cesium sodium sulfide (CsNaS) (P-6m2) by AM05 => V/N 32.8 A^3/atom; vs experiment: CsNaS (P4/nmm): volume = 30.43 Å³/atom (diffraction)
zinc-blende BP (F-43m) by DFT (LDA) => V/N 11.5 A^3/atom; vs experiment: volume = 11.68 Å³/atom (diffraction)
W-Ru-Zn compound WRu2Zn (Fm-3m) by DFT (r2SCAN) => V/N 14.0 A^3/atom
CSi2 (Imm2) by PET-MAD-S 1.6 (machine-learned potential) => V/N 12.8 A^3/atom
palladium copper antimonide (PdCuSb2) (P-3m1) by SevenNet-l3i5 (machine-learned potential) => V/N 20.3 A^3/atom
AuZn5 (P-62m) by hybrid DFT (HSE06) => V/N 15.1 A^3/atom
BePb2SSe2 (Imm2) by DFT-PBEsol => V/N 22.6 A^3/atom
strontium selenide (SrSe4) (Cmmm) by DFT (r2SCAN) => V/N 29.2 A^3/atom
Ge2Hf3SiZr3 (P-62m) by DFT (r2SCAN) => V/N 19.7 A^3/atom
CFO3RbSr (P-6m2), (10-10) biaxial strain, ε = -1% by DFT (r2SCAN) => V/N 16.4 A^3/atom; vs experiment: unstrained CFO3RbSr (P-6m2): volume = 16.65 Å³/atom (293 K, diffraction)
barium magnesium selenide (BaMg3Se4) (P6_3/mmc) by DFT-PBEsol => V/N 23.3 A^3/atom
Hf-Ti-Al compound Hf2Ti2Al3 (P6/mmm) by DFT (r2SCAN) => V/N 17.8 A^3/atom
Ca-La compound Ca3La2 (R-3m) by hybrid DFT (HSE06) => V/N 41.8 A^3/atom
Na2ThBr6 (P-31m) by vdW-DF2 => V/N 35.2 A^3/atom
Cl2F4K2Ti (C2/m) by DFT (LDA) => V/N 17.2 A^3/atom
Ag-Pd-Sn compound AgPdSn (R-3m) by DFT (r2SCAN) => V/N 20.4 A^3/atom
Pd-In compound PdIn (Pm-3m) by HSEsol => V/N 16.9 A^3/atom
epsilon-dititanium nitride, uniaxially strained by -1.5% along [110] by GFN1-xTB (tight binding) => V/N 12.3 A^3/atom; vs experiment: unstrained Ti2N (P42/mnm): volume = 12.37 Å³/atom (diffraction)
zirconium titanium cobalt germanide (Zr2TiCo6Ge3) (Immm) by DFT (r2SCAN) => V/N 13.3 A^3/atom
Sb2Sc3Se (Immm), uniaxially strained by -2.4% along [100] by DFT-PBEsol => V/N 22.6 A^3/atom
Ti-Ru compound Ti3Ru (P4/mmm) by HSE12s+SOC => V/N 15.7 A^3/atom
barium scandium lithium oxide (Ba2ScLiO4) (P4/mmm) by MACE-MPA-0 (machine-learned potential) => V/N 17.6 A^3/atom
gallium aluminum nitride (Ga3AlN4) (R3m), uniaxially strained by -0.8% along [11-20] by r2SCAN+rVV10 => V/N 11.0 A^3/atom
GeO8SiSn2 (Cmmm) by DFT (LDA) => V/N 10.1 A^3/atom